Calculated properties

- SrRuFeGe2 (space group F222): DFT-r2SCAN total magnetic moment per atom 0.48 μB per atom
- MoCdInF$_{6}$ (molybdenum cadmium indium fluoride) (space group P312): DFT-r2SCAN total magnetic moment per atom 0.33 μB per atom
- CrAu$_{3}$ intermetallic (space group Pm-3m): PBEsol+SOC total magnetic moment per atom 1.12 μB per atom
- C38-type manganese aluminum germanide, +2% [001] uniaxial strain: DFT-r2SCAN total magnetic moment per atom 0.80 μB per atom; vs experiment: MnAlGe (P4/nmm): net moment = 0.567 μB/atom (extrapolated to 0 K, by magnetisation measurements, on a single crystal)
- SrCu$_{2}$F$_{6}$ (strontium copper fluoride) (space group P-31m): r2SCAN0 total magnetic moment per atom 0.22 μB per atom
- Sr$_{2}$Cu$_{2}$CoO$_{2}$S$_{2}$ (space group I4/mmm): vdW-DF total magnetic moment per atom 0.25 μB per atom
- CoRuAu$_{2}$ intermetallic (space group I-4m2): DFT-PBEsol total magnetic moment per atom 0.80 μB per atom
- Ca$_{2}$VO$_{4}$ (calcium vanadium oxide) (space group I4/mmm), at the lattice parameters of Sr$_{2}$VO$_{4}$: PBEsol+SOC total magnetic moment per atom 0.12 μB per atom
- BaIr intermetallic (space group R-3m), at 8 gigapascals: r2SCAN+SOC (remark: doubtful) total magnetic moment per atom 0.00 μB per atom
- Co$_{2}$FeSi (cobalt iron silicide) (space group Fm-3m), (001) in-plane biaxial strain of +2.25%: DFT-PBEsol total magnetic moment per atom 1.30 μB per atom; vs experiment: unstrained Co2FeSi (L2_1 Heusler, Fm-3m): saturation moment per atom = 1.492 μB (5 K, SQUID magnetometry)
- VRh intermetallic (space group Pm-3m), at the lattice parameters of VCo: DFT-PBEsol total magnetic moment per atom 0.65 μB per atom
- Au$_{3}$AgNi$_{2}$ intermetallic (space group P4/mmm): PBEsol+SOC total magnetic moment per atom 0.02 μB per atom
- CoNi$_{3}$Fe$_{2}$ intermetallic (space group P2/m): HISS (remark: doubtful: it relaxed to a cell whose proportions differ from the given one's by over 8%) total magnetic moment per atom 1.88 μB per atom
- SrCo$_{3}$AlGa intermetallic (space group P6$_{3}$/mmc): PBEsol+SOC total magnetic moment per atom 0.35 μB per atom
- VCrPt$_{4}$ intermetallic (space group Pmmm), +3% [010] uniaxial strain: v2-sregTM total magnetic moment per atom 0.31 μB per atom
- manganese(II) hexafluorotitanate (space group R-3): rev-vdW-DF2 total magnetic moment per atom 0.62 μB per atom